Calculated properties

| compound | symmetry | case | theory | remark | highest zone-center phonon [cm⁻¹] | measured |
|---|---|---|---|---|---|---|
| ε-Ti2N | P42/mnm, No. 136 | - | DFT-PBEsol | without LO-TO splitting | 658 | - |
| TaZr2TiN4 | P4/mmm | - | DFT-r2SCAN | without LO-TO splitting | 563 | - |
| B2AlSb3 | I-4m2, No. 119 | - | DFT-PBEsol | without LO-TO splitting | 562 | - |
| vacancy-ordered double perovskite Cs2SnCl6 | Fm-3m, No. 225 | +1% biaxial strain in the (001) plane | DFT-PBEsol | without LO-TO splitting | 295 | unstrained Cs2SnCl6 (vacancy-ordered double perovskite, Fm-3m): highest zone-centre phonon 308 cm⁻¹ (powder, Raman spectroscopy) |
| cubic ReO3 | - | at 5 GPa | DFT-PBEsol | without LO-TO splitting | 753 | - |
| β-Sn | - | +4.5% biaxial strain in the (001) plane, other dimensions held | DFT-PBEsol | without LO-TO splitting | 97 | Sn (β-Sn, I41/amd): highest zone-centre phonon 126.6 cm⁻¹ (Γ5 mode, zero-pressure value of fit to pressure data, Raman spectroscopy) |
| chalcopyrite LiGaTe2 | - | - | DFT-PBEsol | without LO-TO splitting | 321 | highest zone-centre phonon 340 cm⁻¹ (Raman and infrared spectra) |
| alpha-Mg3Sb2 | - | -1.5% uniaxial strain along [11-20], other dimensions held | DFT-PBEsol | without LO-TO splitting | 250 | - |
| TlBiTe2 | R-3m, No. 166 | - | DFT-PBEsol | without LO-TO splitting | 108 | - |
| rhombohedral YOF | R-3m, No. 166 | - | PET-OMAD-S (machine-learned potential) | without LO-TO splitting | 461 | - |
| NiCu2 | Immm, No. 71 | - | PET-OMAD-S (machine-learned potential) | without LO-TO splitting | 239 | - |
| Ag3In | Pmm2, No. 25 | - | DFT (LDA) | without LO-TO splitting | 188 | - |
| HfWSi | P3m1, No. 156 | - | DFT-r2SCAN | without LO-TO splitting | 434 | - |
| LiPbF3 | Pm-3m, No. 221 | - | DFT-PBEsol | without LO-TO splitting | 461 | - |
| cubic BaF2 | Fm-3m, No. 225 | at 5 GPa | DFT-PBEsol | without LO-TO splitting | 274 | BaF2 (fluorite, Fm-3m) at ambient pressure: highest zone-centre phonon 240.9 cm⁻¹ (single crystal, 300 K, Raman spectroscopy) |
| B1 TaC | - | - | PET-OMAD-S (machine-learned potential) | without LO-TO splitting | 565 | - |
| KLuS2 | R-3m, No. 166 | - | DFT-PBEsol | without LO-TO splitting | 281 | highest zone-centre phonon 287 cm⁻¹ (single crystal, 300 K, Raman) |
| 2H-LiNbS2 | - | - | DFT-PBEsol | without LO-TO splitting | 463 | - |
| antifluorite Rb2Se | Fm-3m | - | DFT-PBEsol | without LO-TO splitting | 100 | - |
| PbFCl-type BaFBr | - | - | DFT-PBEsol | without LO-TO splitting | 264 | - |
| K2CdCl4 | I4/mmm | - | PET-OMat-S (machine-learned potential) | without LO-TO splitting | 233 | - |
| hcp Ti | - | - | DFT-PBEsol | without LO-TO splitting | 193 | - |
| ScGaAl2N4 | P-42m, No. 111 | +2.4% biaxial strain in the (001) plane | MACE-MPA-0 (machine-learned potential) | without LO-TO splitting | 678 | - |
| Cu3Au-type Pt3Sc | - | - | DFT-PBEsol | without LO-TO splitting | 235 | - |
| L12 ScAl3 | Pm-3m, No. 221 | at 5 GPa | DFT (LDA) | without LO-TO splitting | 371 | - |
| β-BaCu2S2 | - | - | DFT-PBEsol | without LO-TO splitting | 301 | - |
| hcp Tl | - | - | vdW-DF-C09 | without LO-TO splitting | 90 | - |
| CdCS3 | R-3c, No. 167 | - | DFT-PBE | without LO-TO splitting | 883 | - |
| wurtzite ZnO | P63mc | +2.25% uniaxial strain along [0001] | WC | without LO-TO splitting | 550 | ZnO (P63mc): highest zone-centre phonon 552 cm⁻¹ (the silent B1 mode, at 10 K, by inelastic neutron scattering, on a single crystal) |
| CsCl-type MgAu | - | -2.4% uniaxial strain along [001], other dimensions held | PET-OMat-S (machine-learned potential) | without LO-TO splitting | 201 | - |
| alpha2-Ti3Al | - | at 4.5 GPa | DFT-PBEsol | without LO-TO splitting | 342 | - |
| AlB2-type TiB2 | P6/mmm, No. 191 | -2.4% uniaxial strain along [1-100] | DFT-r2SCAN | without LO-TO splitting | 965 | - |